## Ga2Al4P5As in P3m1, No. 156
GGA-PBEsol results
remark: without LO-TO splitting
highest phonon wavenumber at q = 0 (without LO–TO splitting): 466 cm-1

## Ag4Al in Immm, at 10 GPa
r²SCAN results
remark: without LO-TO splitting
highest phonon wavenumber at q = 0 (without LO–TO splitting): 254 cm-1

## Hf3Se3S2Te in P1, No. 1
r2SCAN+rVV10 results
remark: without LO-TO splitting
highest phonon wavenumber at q = 0 (without LO–TO splitting): 305 cm-1

## MgPd2Sn in Fm-3m, No. 225
r²SCAN results
remark: without LO-TO splitting
highest phonon wavenumber at q = 0 (without LO–TO splitting): 242 cm-1

## CaCdAg4S4 in C2/m, No. 12
GGA-PBEsol results
remark: without LO-TO splitting
highest phonon wavenumber at q = 0 (without LO–TO splitting): 264 cm-1

## Cu3Sn4 in C2/m
r²SCAN results
remark: without LO-TO splitting
highest phonon wavenumber at q = 0 (without LO–TO splitting): 202 cm-1

## Cu2GeS3 in Imm2, -2.25% uniaxial strain along [010], other dimensions held
HSE results
remark: without LO-TO splitting
highest phonon wavenumber at q = 0 (without LO–TO splitting): 437 cm-1

## half-Heusler NbIrGe
r²SCAN results
remark: without LO-TO splitting
highest phonon wavenumber at q = 0 (without LO–TO splitting): 220 cm-1

## NaScBi2O6 in R3, +3% biaxial strain in the (0001) plane, other dimensions held
r2SCAN+D3(BJ) results
remark: without LO-TO splitting
highest phonon wavenumber at q = 0 (without LO–TO splitting): 531 cm-1

## calcium peroxide in Cmcm, No. 63
GGA-PBEsol results
remark: without LO-TO splitting
highest phonon wavenumber at q = 0 (without LO–TO splitting): 898 cm-1

## calcium hafnate in Cmcm, No. 63
HSE results
remark: without LO-TO splitting
highest phonon wavenumber at q = 0 (without LO–TO splitting): 744 cm-1

## γ-Si3N4 in Fd-3m, +5.4% shear strain between [001] and [110]
r²SCAN results
remark: without LO-TO splitting
highest phonon wavenumber at q = 0 (without LO–TO splitting): 992 cm-1
experiment: unstrained Si3N4 (beta, P63/m): highest zone-centre phonon = 1045 cm⁻¹ (ceramic, 300 K, micro-Raman)

## Mg2Cd4S3Se3 in P3m1, No. 156
GGA-PBEsol results
remark: without LO-TO splitting
highest phonon wavenumber at q = 0 (without LO–TO splitting): 359 cm-1

## La4NiPt3Si4 in C2, at 1.5 GPa
MACE-MPA-0 (machine-learned potential) results
remark: without LO-TO splitting
highest phonon wavenumber at q = 0 (without LO–TO splitting): 304 cm-1

## CsSnF2Br in Cm
GGA-PBEsol results
remark: without LO-TO splitting
highest phonon wavenumber at q = 0 (without LO–TO splitting): 388 cm-1

## Ta3MoAl2C2 in P3m1, No. 156
PET-OMAD-S (machine-learned potential) results
remark: without LO-TO splitting
highest phonon wavenumber at q = 0 (without LO–TO splitting): 692 cm-1

## bismuth tellurobromide in P21/m, No. 11
PET-MAD-S 1.6+D3(BJ) (machine-learned potential) results
remark: without LO-TO splitting
highest phonon wavenumber at q = 0 (without LO–TO splitting): 152 cm-1
experiment: BiTeBr (ambient-pressure layered phase, BiTeI type, P3m1): highest zone-centre phonon = 152 cm⁻¹ (single crystal, 300 K, Raman spectroscopy)

## HgAlSI in P3m1, No. 156
r²SCAN results
remark: without LO-TO splitting
highest phonon wavenumber at q = 0 (without LO–TO splitting): 450 cm-1

## Ti4Pt4PbSi3 in I-42m, No. 121
PET-OMAD-S (machine-learned potential) results
remark: without LO-TO splitting
highest phonon wavenumber at q = 0 (without LO–TO splitting): 361 cm-1

## zinc-blende BeS in F-43m, at 3 GPa
r²SCAN results
remark: without LO-TO splitting
highest phonon wavenumber at q = 0 (without LO–TO splitting): 588 cm-1

## rock-salt indium nitride in Fm-3m, No. 225, +3% [110] uniaxial strain, lateral dimensions fixed
GFN1-xTB (tight binding) results
remark: without LO-TO splitting
highest phonon wavenumber at q = 0 (without LO–TO splitting): 265 cm-1
experiment: InN (F-43m): highest zone-centre phonon = 457 cm⁻¹ (film, Raman scattering)

## Ga5Al2P3Sb4 in R3m, No. 160, +3% biaxial strain in (0001), no Poisson relaxation
PET-OMAD-S (machine-learned potential) results
remark: without LO-TO splitting
highest phonon wavenumber at q = 0 (without LO–TO splitting): 407 cm-1

## SnPbGe3Si3 in Pm
r²SCAN results
remark: without LO-TO splitting
highest phonon wavenumber at q = 0 (without LO–TO splitting): 394 cm-1

## CdPtH6 in R-3, No. 148, in the unit cell of PdPtH6
HSE results
remark: without LO-TO splitting
highest phonon wavenumber at q = 0 (without LO–TO splitting): 2232 cm-1

## Li2SrI4 in C2/m, on the lattice of Li2CaI4
LC-ωPBE results
remark: without LO-TO splitting
highest phonon wavenumber at q = 0 (without LO–TO splitting): 340 cm-1

## Ra2LaMoO6 in Fm-3m, No. 225, -1.5% biaxial strain in (001), no Poisson relaxation
PET-MAD-S 1.6 (machine-learned potential) results
remark: without LO-TO splitting
highest phonon wavenumber at q = 0 (without LO–TO splitting): 717 cm-1

## MoSTe in Cm, No. 8, +3% [010] uniaxial strain, lateral dimensions fixed
rVV10 results
remark: without LO-TO splitting
highest phonon wavenumber at q = 0 (without LO–TO splitting): 379 cm-1

## Rb2Li2PbO4 in C2/m, No. 12
GGA-PBEsol results
remark: without LO-TO splitting
highest phonon wavenumber at q = 0 (without LO–TO splitting): 576 cm-1

## NbV2Zn3 in C2/m, No. 12, in the unit cell of NbV2Al3
r²SCAN results
remark: without LO-TO splitting
highest phonon wavenumber at q = 0 (without LO–TO splitting): 256 cm-1

## beta-indium monoselenide
r2SCAN+D3(BJ) results
remark: without LO-TO splitting
highest phonon wavenumber at q = 0 (without LO–TO splitting): 228 cm-1
experiment: highest zone-centre phonon = 226.7 cm⁻¹ (single crystal, Raman)

## Ag2InGaTe4 in I-4, No. 82, external pressure of 8 GPa
rev-vdW-DF2 results
remark: without LO-TO splitting
highest phonon wavenumber at q = 0 (without LO–TO splitting): 226 cm-1

## rock-salt barium oxide, external pressure of 0.5 GPa
GGA-PBEsol results
remark: without LO-TO splitting
highest phonon wavenumber at q = 0 (without LO–TO splitting): 83 cm-1
experiment: BaO (Fm-3m) at ambient pressure: highest zone-centre phonon = 146 cm⁻¹ (infrared TO mode)